* delafossite silver indium oxide in R-3m, #166, silicon-on-silver substitution, 1 in 7: DFT-HSE06 theoretical widest DOS gap near the Fermi level EF 0.896 eV, theoretical energy gap between occupied and unoccupied states 0.000 eV [expt.: undoped AgInO2 (α, delafossite, R-3m): band gap = 1.92 eV]
* Al1 Ga7 Se6 Te2 in P3m1, #156: HSE06+D3(BJ) theoretical widest DOS gap near the Fermi level EF 1.308 eV, theoretical energy gap between occupied and unoccupied states 1.308 eV
* GaI2 in Cm, Br substituting for I (site 3 of 3), 1 in 16: DFT-HSE06 theoretical widest DOS gap near the Fermi level EF 3.111 eV, theoretical energy gap between occupied and unoccupied states 3.111 eV
* scandium sesquiselenide (Sc2Se3), isolated sheet: GW (G0W0@PBEsol) theoretical widest DOS gap near the Fermi level EF 2.883 eV, theoretical energy gap between occupied and unoccupied states 2.883 eV
* Cd1 Mg3 O7 Zn3 in Cm, #8: evGW0@r2SCAN theoretical widest DOS gap near the Fermi level EF 3.248 eV, theoretical energy gap between occupied and unoccupied states 3.248 eV
* ordered In0.5Ga0.5Sb in Pmc21, #26, aluminum-on-indium substitution, 1 in 8: DFT-HSE06 theoretical widest DOS gap near the Fermi level EF 0.481 eV, theoretical energy gap between occupied and unoccupied states 0.481 eV [expt.: undoped In0.5Ga0.5Sb (alloy, F-43m): band gap = 0.43 eV]
* Mg1 Te6 Zn5 in P3m1, #156, antimony-on-tellurium substitution (site 5 of 6), 1 in 18: PBEsol+D3(BJ) (remark: doubtful) theoretical widest DOS gap near the Fermi level EF 0.894 eV
* Y2Se2Te in Immm, P substituting for Te, 1 in 7: GW (G0W0@r2SCAN) (remark: doubtful) theoretical widest DOS gap near the Fermi level EF 1.343 eV
* Hf1 O8 Sn1 Zn4 in P2/m, #10, neutral oxygen vacancy (next to 1 Hf and 2 Zn), 28-atom cell: DD-RSH-CAM theoretical widest DOS gap near the Fermi level EF 2.680 eV, theoretical energy gap between occupied and unoccupied states 2.680 eV
* chalcopyrite AgInS2 in I-42d, Ta substituting for In, 1 in 8: mBEEF (remark: doubtful: the moment doesn't fit the electron count, so bands are partly filled on this k-mesh) theoretical widest DOS gap near the Fermi level EF 1.143 eV, theoretical energy gap between occupied and unoccupied states 0.000 eV [expt.: undoped AgInS2 (tetragonal chalcopyrite, I-42d): band gap = 1.87 eV]
* Al3 N7 Sc3 Y1 in Cm, #8: DFT-HSE06 theoretical widest DOS gap near the Fermi level EF 1.657 eV, theoretical energy gap between occupied and unoccupied states 1.657 eV
* alpha-cristobalite silicon(IV) oxide, carbon-on-silicon substitution, 1 in 16: optB88-vdW theoretical widest DOS gap near the Fermi level EF 6.124 eV, theoretical energy gap between occupied and unoccupied states 6.124 eV [expt.: undoped SiO2 (amorphous, fused silica): band gap = 9.0 eV (298 K)]
* O6 Sc1 Y3 in R-3, #148, zinc-on-scandium substitution (site 1 of 2), 1 in 4: DFT-HSE06 theoretical widest DOS gap near the Fermi level EF 5.109 eV, theoretical energy gap between occupied and unoccupied states 0.526 eV, total magnetic moment per cell 1 μB, maximum local spin moment 0.120 μB
* Rb2KTlBr4 in P2/m: LC-ωPBE theoretical widest DOS gap near the Fermi level EF 9.391 eV, theoretical energy gap between occupied and unoccupied states 9.391 eV
* In8 S1 Se4 Te3 in P3m1, #156, neutral tellurium vacancy (site 3 of 3), 48-atom cell: HSE06+D3(BJ) theoretical widest DOS gap near the Fermi level EF 0.875 eV, theoretical energy gap between occupied and unoccupied states 0.875 eV
* johachidolite CaAlB3O7, neutral boron vacancy (site 1 of 2), 48-atom cell: DFT-HSE06 theoretical widest DOS gap near the Fermi level EF 4.741 eV, theoretical energy gap between occupied and unoccupied states 1.954 eV, total magnetic moment per cell 3 μB, maximum local spin moment 0.541 μB
* Mo1 S1 Se1 in Pmma, #51: r2SCAN+D3(BJ) theoretical widest DOS gap near the Fermi level EF 0.897 eV, theoretical energy gap between occupied and unoccupied states 0.897 eV [expt.: Mo1 S1 Se1 (P3m1): band gap = 1.96 eV (film, 1 layer, 13 K, scanning tunnelling spectroscopy)]
* Cl5 Rb1 Sn2 in Fmmm, #69, antimony-on-tin substitution, 1 in 8: DFT (LDA) theoretical widest DOS gap near the Fermi level EF 1.723 eV, theoretical energy gap between occupied and unoccupied states 0.262 eV
* ordered Mg0.125Zn0.875S in P3m1, #156, neutral antisite magnesium on the zinc sublattice (site 1 of 3), 32-atom cell: PBEsol+D3 theoretical widest DOS gap near the Fermi level EF 2.699 eV, theoretical energy gap between occupied and unoccupied states 2.699 eV
* Cd2 Mg3 O7 Zn2 in Cm, #8, neutral magnesium vacancy (site 1 of 3), 42-atom cell: DFT-r2SCAN theoretical widest DOS gap near the Fermi level EF 1.321 eV, theoretical energy gap between occupied and unoccupied states 0.000 eV
* NaBS2 in R-3c, O substituting for S (2-fold site), 1 in 24: DFT-PBEsol theoretical widest DOS gap near the Fermi level EF 2.409 eV, theoretical energy gap between occupied and unoccupied states 2.409 eV
* beta′-molybdic oxide in P21/c, #14, silver-on-molybdenum substitution (site 1 of 2), 1 in 8: B1WC theoretical widest DOS gap near the Fermi level EF 1.531 eV, theoretical energy gap between occupied and unoccupied states 1.531 eV, total magnetic moment per cell 3 μB, maximum local spin moment 1.080 μB [expt.: undoped MoO3 (α): band gap = 3.0 eV (approximate, reported values vary from 2.7 to 3.2 eV)]
* dicalcium stannate (Ca2SnO4) in Pbam, #55, titanium-on-tin substitution, 1 in 4: DFT-HSE06 theoretical widest DOS gap near the Fermi level EF 4.404 eV, theoretical energy gap between occupied and unoccupied states 4.404 eV [expt.: undoped Ca2SnO4 (Pbam): band gap = 5.05 eV]
* barium orthothiosilicate (Ba2SiS4) in P21/m, #11, gallium-on-silicon substitution, 1 in 4: DFT-r2SCAN theoretical widest DOS gap near the Fermi level EF 2.957 eV, theoretical energy gap between occupied and unoccupied states 0.000 eV
* Li2MgCoF6 in R3, Pb substituting for Li (6-fold site), 1 in 8: DFT-HSE06 (remark: doubtful) theoretical widest DOS gap near the Fermi level EF 3.034 eV
* cubic perovskite strontium metagermanate, tantalum-on-strontium substitution, 1 in 8: DFT-HSE06 (remark: doubtful: the cell isn't fully relaxed) theoretical widest DOS gap near the Fermi level EF 1.369 eV, theoretical energy gap between occupied and unoccupied states 0.000 eV [expt.: undoped SrGeO3 (cubic perovskite, Pm-3m): band gap = 2.8 eV]
* C5 Si4 Ti1 in Cm, #8: mBJ theoretical widest DOS gap near the Fermi level EF 2.183 eV, theoretical energy gap between occupied and unoccupied states 2.183 eV
* scandium dioxide (ScO2) in C2/m, #12, lutetium-on-scandium substitution, 1 in 8: DFT-HSE06 theoretical widest DOS gap near the Fermi level EF 5.323 eV, theoretical energy gap between occupied and unoccupied states 5.323 eV
* Mo1 Se1 Te1 in P63mc, #186, neutral tellurium vacancy, 24-atom cell: r2SCAN+rVV10 theoretical widest DOS gap near the Fermi level EF 0.262 eV, theoretical energy gap between occupied and unoccupied states 0.262 eV
* CaY2O4 in Fd-3m, Pb substituting for Y, 1 in 16: DFT-HSE06 theoretical widest DOS gap near the Fermi level EF 2.722 eV, theoretical energy gap between occupied and unoccupied states 1.078 eV, total magnetic moment per cell 1 μB, maximum local spin moment 0.218 μB
* F8 Ni1 Y2 in C2/m, #12: DFT-HSE06 theoretical widest DOS gap near the Fermi level EF 6.249 eV, theoretical energy gap between occupied and unoccupied states 6.249 eV, maximum local spin moment 1.793 μB
* SrAl4O7 in C2/c, Ca substituting for Sr, 1 in 4: DFT-HSE06 theoretical widest DOS gap near the Fermi level EF 5.593 eV, theoretical energy gap between occupied and unoccupied states 5.593 eV [expt.: SrAl4O7 (C2/c): optical gap = 5.11 eV (powder, doped with 15% Dy3+, combustion synthesis, UV absorption)]